| formula | space group | case | theory | remark | result | measured |
|---|---|---|---|---|---|---|
| B2 MnZn | Pm-3m | on the lattice of MnAl | HISS | - | magnetic moment 2.11 Bohr magnetons per atom | - |
| Co₄Pt | Immm, no. 71 | - | GAM | - | near-Fermi-level density of states (DOS, window half-width ≈ 0.2 eV) 1.144 states/eV per atom; DOS spin polarization near E_F -75.49 %; largest atomic spin magnetic moment 1.955 μ_B | - |
| Ni₂AuGa | Fm3̄m, no. 225 | - | MACE-MPA-0 (machine-learned potential) | doubtful: the cell is unstable against strain in DFT | C11 160.8 GPa; C12 171.5 GPa; C44 29.65 GPa | - |
| Rh₂CuV | Fm3̄m, no. 225 | - | PET-MAD-S 1.6 (machine-learned potential) | - | frequency of the lowest Γ-point optical mode (negative values denote imaginary frequencies) 179.0 1/cm | - |
| Ba2AlGa3O8 | P1 | - | hybrid DFT (HSE06) | - | effective mass of electrons 0.40 m_e | - |
| CsLiZnTe₂ | I4̄m2, no. 119 | - | HISS+SOC | - | computed minimum direct energy gap 2.405 eV | - |
| ordered Mg₀.₅Hg₀.₅S | Cm, no. 8 | - | r²SCAN+rVV10 | - | computed minimum direct energy gap 1.995 eV | - |
| ordered Ga₀.₅Al₀.₅As₀.₅Sb₀.₅ | Pmm2, no. 25 | - | PET-OMat-S (machine-learned potential) | - | mean κ_lat (T = 300 K) 27.80 W m⁻¹ K⁻¹; mean κ_lat of the monoisotopic crystal at T = 300 K 28.20 W m⁻¹ K⁻¹ | - |
| BP | P4₂/mnm, no. 136 | - | PET-OMat-S (machine-learned potential) | without LO-TO splitting | highest phonon wavenumber at q = 0 (without LO–TO splitting) 845 1/cm | BP (zinc blende, F-43m): highest zone-centre phonon 794 cm⁻¹ (300 K, Raman scattering) |
| Ag₂HgSiSe₄ | I4̄2m, no. 121 | - | PET-MAD-S 1.6 (machine-learned potential) | without LO-TO splitting | highest phonon wavenumber at q = 0 (without LO–TO splitting) 396 1/cm | - |
| BaNiBiO₆ | P312, no. 149 | keeping the BaPtBiO₆ lattice | hybrid DFT (HSE06) | - | computed electronic band gap 0.00 eV | - |
| L12-ordered CoPt₃ | - | +3% isotropic strain within the (001) plane | PBEsol+DMFT | - | largest screened d-shell local moment in the paramagnetic phase 1.816 μ_B; maximum equal-time d-shell moment 1.999 μ_B | - |
| La₃Au | P4/mmm, no. 123 | - | rMS-RPBEl | doubtful: it includes the strain energy of another functional's geometry | formation enthalpy -0.39 eV/atom | - |
| GaAlNAs | P222₁, no. 17 | +1% isotropic strain within the (010) plane | DFT (r2SCAN) | - | a-axis lattice constant 5.080 angstrom; unit-cell edge length b 4.986 angstrom; cell length c 5.115 angstrom; mass per unit volume 4.758 g/cm^3; ⟨d_NN⟩ 2.105 angstrom; shortest Ga–neighbor distance in the first coordination shell 2.110 angstrom | - |
| TiSn₃S₆Te₂ | P3m1, no. 156 | - | r²SCAN+D3(BJ) | - | formation enthalpy -0.66 eV/atom | - |
| PtGe₃S₄Se₂Te₂ | P1, no. 1 | - | r²SCAN+D3(BJ) | without LO-TO splitting | highest phonon wavenumber at q = 0 (without LO–TO splitting) 331 1/cm | - |